First-principles data

Calculations on In5P3As2 in R3m, rhombohedral with PET-OMat-S (machine-learned potential) yield an E_f of -0.22 eV atom⁻¹.
Calculations on NbTiS4 in Pmn21 with GGA-PBE yield an E_f of -1.08 eV atom⁻¹.
With SevenNet-0 (machine-learned potential), we obtain for CoNi2Si6 in Immm an E_f of -0.42 eV atom⁻¹.
With PW91, we obtain for zircon-type yttrium orthovanadate an E_f of -3.13 eV atom⁻¹.
With LDA, we obtain for β-Li2SO4 in P21/c (remark: doubtful: it includes the strain energy of another functional's geometry) an E_f of -2.19 eV atom⁻¹. Experimentally, Li2SO4 (P21/c) has a formation enthalpy of -1436.4 kJ/mol (298.15 K, solution calorimetry).
Calculations on Pd2GeSi in P21, monoclinic with GGA-PBE (remark: doubtful: it includes the strain energy of another functional's geometry) yield an E_f of -0.35 eV atom⁻¹.
With GGA-PBEsol, we obtain for SiGe in Pm, monoclinic (remark: doubtful: it includes the strain energy of another functional's geometry) an E_f of 0.02 eV atom⁻¹.
With GGA-PBEsol, we obtain for CdAgPO4 in Cmcm, orthorhombic an E_f of -1.57 eV atom⁻¹.
With GGA-PBE, we obtain for HfGe2Si3N8 in Cm (remark: doubtful: it includes the strain energy of another functional's geometry) an E_f of -0.49 eV atom⁻¹.
With GGA-PBE, we obtain for YInAl6O12 in P1 an E_f of -2.79 eV atom⁻¹.
With r2SCAN+rVV10, we obtain for PbSnI4 in R-3m, rhombohedral (remark: doubtful: it includes the strain energy of another functional's geometry) an E_f of -0.90 eV atom⁻¹.
With GGA-PBE, we obtain for HfTiO4 (hafnium titanate) in P-421m, tetragonal an E_f of -3.26 eV atom⁻¹. In the lab, HfTiO4 (orthorhombic alpha-PbO2 type, disordered, Pbcn) shows a formation enthalpy of -2034 kJ/mol (powder, 298 K, oxide-melt solution calorimetry with tabulated oxide enthalpies).